HSE06 predicts that rhombohedral GaAlO3 (space group R32) has a calculated min. direct gap of 6.18 eV. Experiment gives GaAlO3 (alloy, R-3c) a band gap of 6.45 eV (film, XPS energy-loss onset). r2SCAN+D4 gives tetragonal HfTe (space group P4/nmm) a density of 10.08 g cm⁻³, a formation energy with respect to competing phases of 19 meV atom⁻¹ and a total DOS at the Fermi energy of 0.54 per eV per atom.